| Formula | Space group | Case | Theory | Remark | Result | experiment |
|---|---|---|---|---|---|---|
| LaP2Ru2 | I4/mmm | - | DFT (r2SCAN) | - | density of states within about 0.2 eV of the Fermi level 0.499 states/eV per atom | - |
| B1 CdO (110) surface | - | 10.0 Å film | DFT-PBEsol | - | work function 4.96 eV | - |
| hexagonal SeZn (11-20) surface | - | 7.9 Å film | HSE06@PBE | - | electron affinity 3.34 eV | SeZn (F-43m): electron affinity 3.9 eV |
| Hg4S5Zn | F222 | - | Stillinger-Weber (force field) | - | volume 24.0 Å³ per atom | - |
| CdI2 | - | S substituting for I in a sheet, under +1% of biaxial strain in its plane, 12.5% S | DFT (r2SCAN) | - | net spin moment of the cell 1 μB; largest spin moment on one atom 0.474 μB | - |
| luzonite-type Ga3InP4 | - | - | PET-MAD-S 1.6+D3(BJ) (machine-learned potential) | - | formation energy -0.46 eV per atom | - |
| Al4NiTi | Amm2 | - | DFT-PBEsol | - | density of states within about 0.2 eV of the Fermi level 0.545 states/eV per atom | - |
| CoPtCu | P3m1 | (11-20) surface, 4.0 Å film | DFT-PBE | - | density of states within about 0.2 eV of the Fermi level 1.240 states/eV per atom; spin polarisation near the Fermi level -62.06 %; largest spin moment on one atom 1.980 μB | - |
| ZrSnHf2Si4O16 | Immm | neutral Hf-on-Si antisite (site 2 of 2), 24-atom cell, from the pure elements | r2SCAN+rVV10 | - | formation energy -2.48 eV | - |
| Ge3Sn (11-20) surface | P3m1 | 8.4 Å film, hydrogen-capped | DFT (LDA) | - | surface energy relative to the bulk and H2 molecules 0.183 J/m² | - |
| 3R-WS2 | R3m | sheet, 4 layers | r2SCAN+rVV10 | doubtful | electron affinity 4.00 eV | - |
| GeCSi8 | P1 | - | DFT-PBE | doubtful: the gap is so narrow that the bands may be crossed or inverted | calculated band gap 0.06 eV | - |
| In2Al3AsSb4 | R3m | (11-20) surface, 6.7 Å film | PBE+D3(BJ) | - | electron affinity 4.62 eV | - |
| BaSrIn2O5 | Cm | - | SevenNet-0 (machine-learned potential) | - | bulk modulus 96 GPa | - |
| willemite-II Si3N4 | I-43d | Al substituting for Si, 1 in 12 | DFT (r2SCAN) | - | net spin moment of the cell 1 μB; largest spin moment on one atom 0.069 μB | - |
| Li3PSSe3 | Cm | - | DFT-PBE | doubtful | electron effective mass 1.11 electron masses | - |
| In2Si2O7 | C2/m | (110) surface, 10.5 Å film | DFT-PBE | - | mean distance to the nearest neighbour 1.734 Å; distance between the film's outermost nuclei 9.600 Å; shortest distance between two atoms 1.629 Å | - |
| InGa2Al3P6 | Cm | - | DFT-PBEsol | - | mean distance from P to its 4 nearest neighbours 2.395 Å | - |
| C5Nb2Si3 | Imm2 | B substituting for C (site 3 of 3), 4% B | r2SCAN+D3(BJ)-ATM | doubtful: the cells may differ in a second way, such as a distortion that only some of them made, so their differences needn't come from the stated change | density of states within about 0.4 eV of the Fermi level 0.349 states/eV per atom | - |
| O8SiSnZn4 | I-4 | - | DFT-PBEsol | - | calculated widest gap near the Fermi level 1.744 eV; calculated gap between filled and empty levels 1.744 eV | - |
| InPd2Sr2 | C2/c | - | SevenNet-0 (machine-learned potential) | - | volume 26.4 Å³ per atom | volume 25.54 Å³/atom (diffraction) |
| khatyrkite (Al2Cu) | - | (101) face, 9.4 Å film | DFT-PBEsol | - | work function 4.59 eV | - |
| AgCl2Cs2F4In | I4/mmm | - | r2SCAN+D3(BJ) | doubtful: it includes the strain energy of another functional's geometry | energy of mixing from Cs2AgInCl6 and Cs2AgInF6 in the Fm-3m structure 55.43 meV/atom | - |
| ZrTi3Te4P2 | - | neutral Ti vacancy (site 2 of 3) in a sheet, 20-atom cell | DFT-PBEsol | - | work function 4.97 eV | - |
| rutile (O2Ti) | - | In substituting for Ti, under +1.2% of biaxial strain in the (001) plane, 1 in 8 | PET-OMAD-S+D3(BJ) (machine-learned potential) | - | substitution energy 6.21 eV | - |
| CoNi (11-20) surface | R-3m | 6.1 Å film | DFT-PBEsol | doubtful | spin polarisation near the Fermi level -72.47 % | - |
| O4SiTi | P321 | - | hybrid DFT (HSE06) | - | calculated band gap 5.30 eV | - |
| scheelite CaO4W | - | - | DFT-PBEsol | - | volume 12.8 Å³ per atom | volume 13.03 Å³/atom (diffraction) |
| GeSi3Ti4 | Fmmm | Ta substituting for Ti (site 2 of 2), 1 in 16 | DFT-PBE | doubtful: it includes the strain energy of another functional's geometry | substitution energy 0.66 eV | - |
| CMoNTa (11-20) surface | P-6m2 | 7.2 Å film | DFT (r2SCAN) | - | work function 3.67 eV | - |
| Cd2MgTe3 (010) surface | Imm2 | 6.9 Å film | HSE06@PBE | - | calculated band gap 2.50 eV | - |
| KNaTiO3 | C2/c | neutral K vacancy, 36-atom cell | DFT (LDA) | - | net spin moment of the cell 0.994 μB; largest spin moment on one atom 0.092 μB | - |